Calculated properties

Task: estimate the HSE06 result for BeHg3S4 (P-43m).
Answer: unit cell dimension a 5.645 Å, crystal density 6.821 g/cm^3, average nearest-neighbor distance 2.300 Å, shortest Hg–neighbor distance in the first coordination shell 2.560 Å and maximum distance from Hg to its first-shell neighbors 2.560 Å

Task: estimate the r2SCAN+rVV10 result for WNbSe5 (P21/m) ((100) biaxial strain, ε = +0.8%).
Answer: unit cell dimension a 9.411 Å, length of lattice vector b 3.474 Å, cell length c 10.33 Å, crystal density 7.181 g/cm^3, average nearest-neighbor distance 2.512 Å and shortest W–neighbor distance in the first coordination shell 2.510 Å

Q: What does r2SCAN give for cubic perovskite NbBaO3 ((111) biaxial strain, ε = -0.5%)?
A: The unit cell dimension a is 4.092 Å, the crystal density is 6.743 g/cm^3, the average nearest-neighbor distance is 2.214 Å, the shortest Nb–neighbor distance in the first coordination shell is 2.046 Å, the maximum distance from Nb to its first-shell neighbors is 2.046 Å and the out-of-plane strain normal to (111) is 0.444 %.
As measured, unstrained NbBaO3 (perovskite, Pm-3m) has a = 4.093 Å (second of two samples, powder diffraction).

Task: estimate the HSE06+D3 result for CH5NO2 (Pc) (remark: doubtful: two programs disagree under rVV10).
Answer: unit cell dimension a 3.733 Å
As measured, it has a = 3.775, b = 4.674, c = 9.095 Å (single crystal, 200 K, single-crystal X-ray diffraction, on the paper's own axes).

Q: What does r2SCAN give for Co2Fe2Mn3 (Fmmm) (uniaxial strain ε = +0.8% along [001])?
A: The unit cell dimension a is 2.966 Å, the length of lattice vector b is 4.187 Å, the cell length c is 28.95 Å, the crystal density is 7.287 g/cm^3, the average nearest-neighbor distance is 2.467 Å and the shortest Co–neighbor distance in the first coordination shell is 2.418 Å.

Q: What does r2SCAN give for InB3NP3 (Pm) (at 12 GPa)?
A: The unit cell dimension a is 4.994 Å, the length of lattice vector b is 2.840 Å, the cell length c is 7.537 Å, the crystal density is 4.537 g/cm^3, the average nearest-neighbor distance is 1.842 Å and the shortest N–neighbor distance in the first coordination shell is 1.521 Å.

Q: What does PBEsol give for Cu5Fe3 (P2/m) (under 16 GPa pressure) (remark: doubtful)?
A: The unit cell dimension a is 4.966 Å, the length of lattice vector b is 3.400 Å, the cell length c is 4.982 Å, the crystal density is 9.584 g/cm^3, the average nearest-neighbor distance is 2.408 Å and the shortest Fe–neighbor distance in the first coordination shell is 2.374 Å.

Q: What does r2SCAN give for AlAgCoTi (I-4m2)?
A: The unit cell dimension a is 3.922 Å, the cell length c is 7.447 Å, the crystal density is 7.006 g/cm^3 and the average nearest-neighbor distance is 2.704 Å.